DFT results

1. Co2P (space group P-6, hexagonal): r²SCAN ρ 7.77 g/cm^3, energy above the convex hull of competing phases 59 meV/atom, E_coh per atom 4.68 eV atom⁻¹, Fermi-level density of states 0.16 per eV per atom; vs experimental value: Co2P (Pnma): density 7.55 g/cm³ (X-ray)
2. Fr2Rb2Se (space group R-3m, rhombohedral): r²SCAN with the coupling to phonons r2SCAN Sommerfeld coefficient 6.95 mJ/(mol K²)
3. Ta2CS2 (space group R-3m, rhombohedral): LDA incompressibility 79 GPa
4. Rb9In4As7 (space group P-1), temperature: 300: r²SCAN r2SCAN-BTE phonon thermal conductivity at 300 K, maximised over all directions 0.37 W m⁻¹ K⁻¹, mean κ_lat at 300 K with no phonon–isotope scattering (r2SCAN phonon BTE) 0.33 W m⁻¹ K⁻¹, 4ph scattering rate Γ_4ph normalised by the total rate for heat-carrying modes at 300 K (BTE with r2SCAN force constants) 18.6 %, Λ at κ_cum/κL = 0.5 (r2SCAN phonon BTE, 300 K) 10.2 nm, lattice thermal conductivity along the a axis at 300 K from the Boltzmann transport equation with r2SCAN 0.35 W m⁻¹ K⁻¹, b-axis lattice thermal conductivity at 300 K from the Boltzmann transport equation with r2SCAN 0.29 W m⁻¹ K⁻¹
5. TaW12ReS28 (space group Pm, monoclinic): HSE06+D3 volume 17.5 Å³ per atom
6. VO (space group Pbcm), temperature: 300, grain: 20: r²SCAN 4ph scattering rate Γ_4ph normalised by the total rate for heat-carrying modes at 300 K (BTE with r2SCAN force constants) 3.4 %, Λ at κ_cum/κL = 0.5 (r2SCAN phonon BTE, 300 K) 90.9 nm
7. Ru4GaGe3 (space group R3, rhombohedral): Meep, on r²SCAN+rVV10 image contrast of the mask's dense lines 96.5 %, mask ΔBF between two pitches 5.3 nm
8. Hg2CoMoO6 (space group P-1): r²SCAN+U magnetic moment 0.00 μ_B/atom
9. Li2ZrS3 (space group C2/m, monoclinic): r²SCAN ΔHf -1.73 eV atom⁻¹
10. BaB3N3F2 (space group P-3, trigonal), start: r²SCAN: G0W0@r²SCAN smallest vertical quasi-particle gap at the G₀W₀ level with an r²SCAN reference 7.08 eV, energy of the minimum direct gap above Eg in r²SCAN-based G₀W₀ 0.37 eV
11. CuMn2P2N5 (space group Cmc21): r²SCAN+rVV10 volume 10.4 Å³ per atom
12. Ni2In-type SrF2: r²SCAN+rVV10 magnetic moment 0.00 μ_B/atom
13. FeNi6Zn (space group P4/mmm, tetragonal): r²SCAN calculated energy gap 0.00 eV
14. Hf3SnO8 (space group P2, monoclinic), (010) face: r²SCAN E_surf 1.48 J/m^2
15. Ti5Sn2H8 (space group Cmmm, orthorhombic), (010) face: r²SCAN E_surf 0.30 J/m^2
16. NaNbSiO5 (space group P21/c, monoclinic), (10-2) face: r²SCAN+rVV10 E_surf 1.29 J/m^2
17. K3La2O4 (space group P-3m1, trigonal): r²SCAN G-modulus 13 GPa, Young's modulus 35 GPa
18. rock-salt ZrN: r²SCAN volume 12.1 Å³ per atom; vs experimental value: volume 11.99 Å³/atom (diffraction)
19. LiPdH2 (space group P4/mmm): r²SCAN calculated energy gap 0.00 eV
20. TiWRe2 (space group Fm-3m, cubic), (331) face: r²SCAN vacuum work function 4.42 eV
21. HfZrAl5Si (space group Imm2): the Boltzmann equation for a metal (on r²SCAN's electron-phonon coupling, with PBEsol's spin-orbit correction) conduction-electron mean free path at 300 K calculated with r2SCAN plus any correction for spin-orbit interaction 13.7 nm, phonon-limited electrical resistivity at 300 K 13.77 micro-ohm cm, ρ(300 K) for 8 nm × 8 nm wire (r2SCAN, SOC-corrected where applicable) 28.9 micro-ohm cm, Drude momentum relaxation time of electrons at 300 K in r2SCAN, with any spin-orbit coupling correction included 16.7 fs, r2SCAN electrical resistivity anisotropy ratio (max/min, including any SOC correction) 1.88, r2SCAN electron-phonon resistivity at 300 K in the lowest-resistivity direction, including any SOC correction 11.41 micro-ohm cm
22. Fe3Ge2O8 (space group P21/c): r²SCAN+U incompressibility 141 GPa
23. half-Heusler TiCoAs (space group F-43m, cubic), temperature: 300, bands: hse06, carriers: holes, doping: 19: perturbation theory (r²SCAN) optical dielectric constant (AMSET input) 17.7
24. MnV2F6 (space group C2/m, monoclinic): r²SCAN+U ΔHf -2.94 eV atom⁻¹
25. CuSn2SbTe4 (space group R3m): r²SCAN ρ 6.39 g/cm^3, energy above the convex hull of competing phases 37 meV/atom, E_coh per atom 2.91 eV atom⁻¹
26. Ca3YO4 (space group Cmmm, orthorhombic), (110) face: r²SCAN E_surf 0.93 J/m^2
27. Li2PtIn (space group F-43m, cubic): PBEsol magnetic moment 0.00 μ_B/atom
28. NaNi4O5 (space group P-1, triclinic): r²SCAN maximum magnetic moment on an individual atom 1.59 μ_B, saturation magnetization 0.00 T, magnitude of the spin polarization at the Fermi level 25 %, min(E_non-FM) − EFM -64 meV per magnetic atom
29. LuInO3 (space group R-3, rhombohedral), (01-12) face: r²SCAN valence band maximum below the vacuum level 5.44 eV
30. Al2WN4 (space group R-3, rhombohedral), (3-1-21) face: r²SCAN E_surf 2.04 J/m^2
31. Ho3AsSeS (space group C2/m, monoclinic): r²SCAN+rVV10 ρ 8.43 g/cm^3, energy above the convex hull of competing phases 11 meV/atom, Fermi-level density of states 0.35 per eV per atom
32. Cu3TiTe3I (space group R3m, rhombohedral), temperature: 300, bands: hse06, carriers: electrons, doping: 19: strained cells' levels (r²SCAN, without spin-orbit coupling) deformation potential constant E1 for electrons 0.9 eV